NbCuSe2 (P63mc), (11-20) surface, 3.5 Å film
functional: r2SCAN
avg. NN distance r_NN: 2.405 Å
distance between the top and bottom atomic planes of the slab: 2.721 Å
shortest interatomic distance d_min: 2.351 Å

TiNiSb (F-43m)
functional: PBEsol
volume: 16.9 Å3/atom
observed: volume 16.92 Å³/atom (diffraction)

Mo2ReSe6 (Cm), sheet, 1 layer
functional: rVV10
energy of cleavage: 0.49 J/m2

(1 0 0)-oriented SnPb₄Te₅ surface (I4/mmm), 4.5 Å film
functional: PET-OMat-S (machine-learned potential)
surface energy γ: 0.15 J/m2

(0 0 1)-oriented InCa₃N₃ surface (Cmcm), 7.5 Å film
functional: HSE06
conduction band minimum below the vacuum level: 2.86 eV

Al₃Sc₂SiGe (Cm)
functional: HSE06
formation energy from the elements: -0.54 eV atom⁻¹

HgPdTl₂Cl₆ (C2/m)
functional: MACE-MPA-0 (machine-learned potential)
remark: without LO-TO splitting
maximum zone-center phonon frequency (no LO-TO splitting): 364 cm^-1

CuTi₆Te₂ (P-62m)
functional: vdW-DF2
electronic density of states near the Fermi level (within about 0.4 eV): 0.921 states/eV per atom

Fe5Si (Cmmm), (010) surface, 5.9 Å film
functional: PBEsol
magnetic moment: 1.45 μB/atom

CuNiS₄, Cl atom occupying a S lattice site (site 2 of 2) in a sheet, 1 in 24
functional: r2SCAN+rVV10
electronic density of states near the Fermi level (within about 0.4 eV): 0.429 states/eV per atom

In₅CuS₄Se₄ (P-42m), neutral antisite S on the Se sublattice, 28-atom cell
functional: HSE06
calculated widest band gap in the vicinity of the Fermi level: 1.377 eV
calculated energy separation between the highest filled and lowest empty states: 1.377 eV
observed: In5CuS4Se4 (phase not stated): band gap 1.3 eV (film, spray pyrolysis)

HfZrTiS6 (Cm), sheet, 1 layer
functional: HLE16
IP: 7.94 eV

Ac₄K₃CsCl₁₆ (R-3m)
functional: r2SCAN
m_e*: 1.10 m_e

Zn₄AuCa₂Si₃ (P-4m2), neutral interstitial Au, 30-atom cell, from the pure elements
functional: HSE06
remark: doubtful: it includes the strain energy of another functional's geometry
formation enthalpy: 1.35 eV

PtSn₂S₆ (C2/m)
functional: HSE12
m_e*: 0.44 m_e

MgZn2SSe2 (I-4m2), neutral Se vacancy, 54-atom cell, from the pure elements
functional: PBEsol
formation enthalpy: 3.64 eV

NbLiO₂ (P6₃/mmc), Ag atom occupying a Nb lattice site, 1 in 8
functional: SCAN+rVV10
M_tot per cell: 2 Bohr magnetons
largest atomic spin magnetic moment: 0.374 Bohr magnetons

CuPt₅W₄ (P4/mmm)
functional: r2SCAN
volume: 14.9 Å3/atom

(11-20)-oriented V₂O₃ surface (R-3), 9.5 Å film
functional: r2SCAN
electronic density of states near the Fermi level (within about 0.2 eV): 0.259 states/eV per atom
spin polarisation of the electronic states near the Fermi level: 100 %
largest atomic spin magnetic moment: 1.824 Bohr magnetons

Ga₂Na₂GeS₆ (Fdd2), neutral interstitial Na, 44-atom cell
functional: LDA
remark: doubtful
M_tot per cell: 0.000 Bohr magnetons
largest atomic spin magnetic moment: 0.000 Bohr magnetons

ZrBrCl (P21/m), sheet, 1 layer
functional: HSE06+D3
avg. NN distance r_NN: 2.654 Å
thickness d from the bottommost to the topmost atom: 3.781 Å
cell parameter a: 3.381 Å
b-axis lattice constant: 6.347 Å

La₂NTe (Cccm), neutral interstitial N, 32-atom cell, from the pure elements
functional: r2SCAN+D3(BJ)-ATM
remark: doubtful: it includes the strain energy of another functional's geometry
formation enthalpy: -2.96 eV

Zr₅Si₃N (P-31m), neutral Zr-site vacancy (17-fold site), 54-atom cell, from the pure elements
functional: GAM
remark: doubtful: it includes the strain energy of another functional's geometry
formation enthalpy: 6.09 eV

Ag₈Sc₂Ca₃SrGe₆ (Fmm2)
functional: r2SCAN
volume: 21.4 Å3/atom